- α-tantalum metal, (311) surface, t_film = 6.4 Å: HSE06 (remark: doubtful: it includes the strain energy of another functional's geometry) γ_surf 3.0 J m⁻²; vs lab value: Ta (bcc, Im-3m): mean surface energy = 2.8 J/m²
- trigonal PdAg₅Sn₂ (P3m1, no. 156), Li(Ag) (site 3 of 5), 20% Li-doped: HISS mean density of states in a window of roughly ±0.4 eV centred on E_F 0.269 states/eV per atom
- monoclinic MnGeCl₄ (C2/m, no. 12), neutral Cuᵢ, 36-atom supercell, referenced to the pure elements: MACE-MPA-0 (machine-learned potential) (remark: doubtful: it includes the strain energy of another functional's geometry) formation energy E_f 1.8 eV
- rhombohedral ZrTa₂WC₄ (R3m, no. 160), (112̄0) surface, t_film = 4.7 Å: r2SCAN γ_surf 3.3 J m⁻²
- tetragonal Mg₃TiRh₄ (P4/mmm, no. 123), Cu(Rh), sublattice concentration 1/16: PBEsol mean density of states in a window of roughly ±0.4 eV centred on E_F 0.351 states/eV per atom
- rhombohedral MgLaPd₂ (R3̄m, no. 166), neutral v(La), 64-atom supercell: N12 mean density of states in a window of roughly ±0.4 eV centred on E_F 0.533 states/eV per atom
- trigonal InAl₃P₂As₂ (P3m1, no. 156), neutral v(As) (next to 3 Al and 1 In), 72-atom supercell, referenced to the pure elements: r2SCAN (remark: doubtful) formation energy E_f 4.2 eV
- tetragonal Sr₂MgRhO₆ (I4/m, no. 87), neutral v(Sr), 30-atom supercell, referenced to the pure elements: r2SCAN (remark: not the ground state) formation energy E_f 9.5 eV
- L21 TiCo₂Al: LDA mean density of states in a window of roughly ±0.4 eV centred on E_F 0.812 states/eV per atom, maximum local spin moment 0.000 μB; vs lab value: ordered moment = 0.35 μB (for Co)
- cubic TiTaMoRh (F4̄3m, no. 216), Cr(Mo), sublattice concentration 1/8: r2SCAN (remark: doubtful: a missing or small moment may come from starting with too little spin, or none) ΔE_sub 0.7 eV
- cubic HfRuFeGa (F4̄3m, no. 216), neutral v(Fe), 32-atom supercell, referenced to the pure elements: PBEsol formation energy E_f 0.7 eV
- rhombohedral LiBaSr₃B₃N₆ (R3̄m, no. 166): HSE06 average volume per atom 15 A^3/atom
- tetragonal InAg₃Ga₄S₈ (P4/m, no. 83): r2SCAN ρ_calc 4.793 g cm⁻³, mean nearest-neighbor separation 2.418 Å, lattice parameter a 7.468 Å, c-axis length 6.049 Å, mean In–neighbor distance (6 nearest neighbors) 2.987 Å, mean Ag–neighbor distance (6 nearest neighbors) 2.834 Å
- PtS2 (Fd-3m), (001) surface, 5.0 Å film: TPSS (remark: doubtful: it includes the strain energy of another functional's geometry) γ_surf 0.7 J m⁻²
- trigonal Sm₂CN₂O₂ (P3̄m1, no. 164): TM magnetic moment per atom 1.4 Bohr magnetons per atom
- BaAu4Bi (F-43m): PBEsol formation enthalpy -0.4 eV per atom
- trigonal ZrMoSe₃Te (P3m1, no. 156), Sb(Se) (site 2 of 3), sublattice concentration 1/12: HSE06 mean density of states in a window of roughly ±0.4 eV centred on E_F 0.349 states/eV per atom
- orthorhombic Ti₂VPd (Ama2, no. 40): r2SCAN lattice parameter a 4.976 Å, length of lattice vector b 6.984 Å, c-axis length 6.967 Å, ρ_calc 6.943 g cm⁻³, mean nearest-neighbor separation 2.532 Å, mean Pd–neighbor distance (12 nearest neighbors) 2.765 Å
- tetragonal Ti₃Te₂ (I4/mmm, no. 139), neutral v(Ti) (10-fold site), supercell size: 45 atoms, chemical potential limit: Ti-rich: r2SCAN+D3(BJ) formation energy E_f 2.6 eV
- orthorhombic ScCuHfS₄ (Imma, no. 74), P(S) (next to 1 Cu, 1 Hf and 2 Sc), sublattice concentration 1/16: rVV10 (remark: doubtful: it includes the strain energy of another functional's geometry) ΔE_sub 2.5 eV
- Li2PtF6 (P42/mnm), (100) surface, 7.0 Å film: r2SCAN γ_surf 1.3 J m⁻²
- rhombohedral SnGe₃Si₂N₈ (R3̄m, no. 166), neutral v(Sn), 56-atom supercell: mBJ total spin moment per cell 4 μB, maximum local spin moment 0.465 μB
- trigonal RbNaPb₂As₂ (P3m1, no. 156): AM05 (remark: doubtful) electron band mass 0.33 m₀
- yttrium disilicide, (110)-oriented slab, approximately 8 Å thick: PBEsol lattice parameter a 5.538 Å, length of lattice vector b 7.826 Å, mean nearest-neighbor separation 2.551 Å, distance between the outermost atomic planes 7.000 Å